Computed values

Sr4Mg5La (space group P4/mmm), (110) surface, 5.7 Å film by DFT (PBEsol) => specific surface energy 0.57 J/m2
In3Al5P6Sb2 (space group Cm), neutral Sb-on-In antisite (site 3 of 3), 48-atom cell by DFT (PBEsol) (remark: doubtful: it relaxed to a cell whose proportions differ from the given one's by over 8%) => density of states N(E) averaged over approximately EF ± 0.4 eV 0.106 states/eV per atom
NaAgIn2Te4 (space group I-42m, tetragonal) by PET-OMat-S (machine-learned potential) => volume per atom 37.1 Å³ per atom
Nb2CuAl3 (space group P6_3/mmc, hexagonal), (10-10) surface plane, 8.8 Å thin film by PET-OMat-S (machine-learned potential) => specific surface energy 1.90 J/m2
CuV2F12 (space group P-1, triclinic) by rVV10 => lowest zone-center optical phonon frequency (negative if imaginary) 72.88 cm-1
Be2CuGaSe4 (space group I-42m) by HSE06 hybrid DFT => reciprocal of the direction-averaged inverse hole effective mass 0.376 m0
YSi2 (space group P6/mmm), Bi substituting for Si, 1 in 16 by r2SCAN meta-GGA (remark: doubtful) => substitution energy 1.90 eV
Hg4Tl8TeSeO2 (space group C2/m, monoclinic) by DFT (PBEsol) => ρ 9.990 g/cm^3, ⟨dNN⟩ 2.799 Å, length of lattice vector a 14.70 Å, b 8.012 Å, length of lattice vector c 9.121 Å, conventional-cell β 124.1 °
zinc-blende HgTe, Sn_Hg, 1 in every 16 substituted by r2SCAN meta-GGA => length of lattice vector a 6.612 Å, mean dopant–neighbour distance over the 4 closest atoms 3.045 Å, relative change in mean atomic volume 1.794 %
Nb5Ge3 (space group Fmmm), Be substituting for Ge (10-fold site), 1 in 12 by r2SCAN meta-GGA => density of states N(E) averaged over approximately EF ± 0.4 eV 0.355 states/eV per atom
Ba2S (space group P4/nmm, tetragonal), N_i^×, calculated in a cell of 24 atoms by N12 => density of states N(E) averaged over approximately EF ± 0.4 eV 0.757 states/eV per atom
Mo4S2Se3Te3 (space group P1, triclinic), Te_S^× (site 2 of 2), 24 atoms per supercell, pure elements as reference by r²SCAN+rVV10+SOC (remark: doubtful: it includes the strain energy of another functional's geometry) => formation energy 1.33 eV
Ni3Sn-type UPt3, (10-10) surface plane, 9.8 Å thin film by DFT (PBEsol) => computed electronic band gap 0.00 eV; vs experiment: bulk UPt3 (P63/mmc): band gap = 0 eV (a metal, no gap)
CoAlSi (space group F-43m, cubic), Ir_Co, 1 in every 8 substituted by HSE06 hybrid DFT => substitution energy -1.39 eV
Ga7As4Sb3 (space group P1, triclinic), Ge_Sb (site 1 of 3), 1 in every 6 substituted by PET-MAD-S 1.6 (machine-learned potential) => substitution energy 0.54 eV
Hf8NbC6 (space group C2/m, monoclinic) by PET-OMAD-S (machine-learned potential) => formation energy -0.82 eV atom⁻¹